How well do first-principles methods describe C2H12N12O4 (C2/c)?

Volume: calculated: rVV10 9.124 Å³/atom; r2SCAN+D4 8.952 Å³/atom; PET-MAD-S 1.6+D3(BJ) (machine-learned potential) 8.957 Å³/atom; HSE06+D3 9.029 Å³/atom; r2SCAN+D3(BJ) 8.931 Å³/atom | experiment: 9.21 Å³/atom (173 K, diffraction)